Simulation summary

w-BN [P63mc] by HSE => calculated widest DOS gap near the Fermi level EF 6.517 eV, calculated highest occupied to lowest unoccupied eigenvalue gap 6.517 eV; vs experimental value: BN (hexagonal, P63/mmc): band gap = 5.96 eV
Hf2ZrS4Se2 [C2/m], neutral vacant selenium site, supercell size: 27 atoms by PBE+D3(BJ) => calculated widest DOS gap near the Fermi level EF 1.014 eV, calculated highest occupied to lowest unoccupied eigenvalue gap 0.000 eV
LiIO3 [P63], neutral vacant lithium site, supercell size: 30 atoms by GGA-PBE => calculated widest DOS gap near the Fermi level EF 3.385 eV, calculated highest occupied to lowest unoccupied eigenvalue gap 0.000 eV; vs experimental value: undoped LiIO3 (P63): band gap = 4.0 eV (room-temperature experimental gap)
Nb2O5 [Pbam], tin substitutional on niobium, site fraction 1/8 by r²SCAN => calculated widest DOS gap near the Fermi level EF 2.305 eV, calculated highest occupied to lowest unoccupied eigenvalue gap 0.948 eV; vs experimental value: undoped Nb2O5 (phase not stated): band gap = 3.4 eV (approximate)
ordered AlP0.6As0.4 [I-4m2] by BLYP+D3 => calculated widest DOS gap near the Fermi level EF 1.696 eV, calculated highest occupied to lowest unoccupied eigenvalue gap 1.696 eV
NaLaOSe [R3m] by DFT-LDA => calculated widest DOS gap near the Fermi level EF 1.759 eV, calculated highest occupied to lowest unoccupied eigenvalue gap 1.759 eV
Cs2Tl2Cl3F3 [R3m] by GGA-PBE => calculated widest DOS gap near the Fermi level EF 2.215 eV, calculated highest occupied to lowest unoccupied eigenvalue gap 2.215 eV
LiNO3 [R-3c] by DFT-LDA => calculated widest DOS gap near the Fermi level EF 2.999 eV, calculated highest occupied to lowest unoccupied eigenvalue gap 2.999 eV
BaSrTi2O6 [R3m], neutral Ti vacancy (site 2 of 2), 30-atom cell by PBE+U => calculated widest DOS gap near the Fermi level EF 1.551 eV, calculated highest occupied to lowest unoccupied eigenvalue gap 0.113 eV; vs experimental value: Ba0.5Sr0.5TiO3 (alloy, Pm-3m): optical gap = 3.96 eV (film)
Al2PAs [R3m], neutral Al-on-P antisite, under +4.5% of biaxial strain in the (0001) plane ({111} on the underlying cubic axes), 28-atom cell by r²SCAN+D3(BJ) (remark: doubtful) => calculated widest DOS gap near the Fermi level EF 0.773 eV
BiOBr, zinc substitutional on bismuth in a sheet, site fraction 1/8 by GGA-PBE (remark: doubtful: the moment doesn't fit the electron count, so bands are partly filled on this k-mesh) => calculated widest DOS gap near the Fermi level EF 2.553 eV, calculated highest occupied to lowest unoccupied eigenvalue gap 0.000 eV
LaYP2O8 [I-4m2], Ge substituting for P (site 1 of 2), 25% Ge by GGA-PBE => calculated widest DOS gap near the Fermi level EF 5.054 eV, calculated highest occupied to lowest unoccupied eigenvalue gap 0.000 eV